At the MACE-MPA-0 (machine-learned potential) level, orthorhombic Co1 Ir2 Pd1 Si8 (Cmmm) shows a cell volume per atom of 15 Å3/atom. According to r²SCAN, rhombohedral Ga3 O6 Sc1 (R3) has a cell volume per atom of 10 Å3/atom. According to rVV10, monoclinic Ga1 In1 N1 Sb1 (Cm) has a cell volume per atom of 22 Å3/atom. According to GGA-PBEsol, orthorhombic In1 N2 Sc1 (Pna21) has a cell volume per atom of 15 Å3/atom. According to GGA-PBEsol, V2RuCoGe2 (Pmn21) has a cell volume per atom of 13 Å3/atom. At the PET-MAD-S 1.6 (machine-learned potential) level, tetragonal Li3 Se1 Te2 Tl1 (P4/mmm) shows a cell volume per atom of 29 Å3/atom. At the PET-OMat-S (machine-learned potential) level, In4Sb2AsP (P-42m) shows a cell volume per atom of 32 Å3/atom. According to r²SCAN, triclinic Ge2 Mg1 O5 (P-1) has a cell volume per atom of 10 Å3/atom. According to PET-OMat-S (machine-learned potential), MnCo (P4/mmm) has a cell volume per atom of 11 Å3/atom. According to MACE-MPA-0 (machine-learned potential), cubic Cd1 Hg3 Te4 (P-43m) has a cell volume per atom of 37 Å3/atom. According to GGA-PBE, scheelite-type lead(II) tungstate (I41/a) has a cell volume per atom of 16 Å3/atom. Experiment gives it a volume of 14.81 Å³/atom (290 K, diffraction). According to GGA-PBEsol, monoclinic Ga2 In4 P3 Sb3 (Cm) has a cell volume per atom of 28 Å3/atom. According to r²SCAN, In2PAs (R-3m) has a cell volume per atom of 22 Å3/atom. At the GGA-PBEsol level, triclinic Al1 N4 Sc2 Y1 (P1) shows a cell volume per atom of 12 Å3/atom. At the GGA-PBEsol level, tetragonal Ga1 N2 Sc1 (P4/mmm) shows a cell volume per atom of 10 Å3/atom. According to GGA-PBEsol, In2NP (Pmn21) has a cell volume per atom of 20 Å3/atom. According to PET-MAD-S 1.6 (machine-learned potential), trigonal Al1 Ga2 Sb3 (P3m1) has a cell volume per atom of 29 Å3/atom. According to GGA-PBE, orthorhombic Cd1 Hg3 S2 Te2 (Cmm2) has a cell volume per atom of 32 Å3/atom. At the PET-OMat-S (machine-learned potential) level, monoclinic As3 Ga1 In3 P1 (Pm) shows a cell volume per atom of 27 Å3/atom. At the GGA-PBEsol level, tetragonal Cd1 Mg1 Te2 (I-42d) shows a cell volume per atom of 34 Å3/atom. According to PET-OMAD-S (machine-learned potential), rhombohedral C1 Si3 (R3m) has a cell volume per atom of 15 Å3/atom. At the PET-MAD-S 1.6 (machine-learned potential) level, hexagonal Hf1 Mo1 N2 (P-6m2) shows a cell volume per atom of 11 Å3/atom. At the PBE+D3(BJ) level, tetragonal Cu1 O2 Sn1 (P4mm) shows a cell volume per atom of 15 Å3/atom. According to DFT-LDA, monoclinic C5 Ge8 Si1 Sn6 (Pm) has a cell volume per atom of 19 Å3/atom.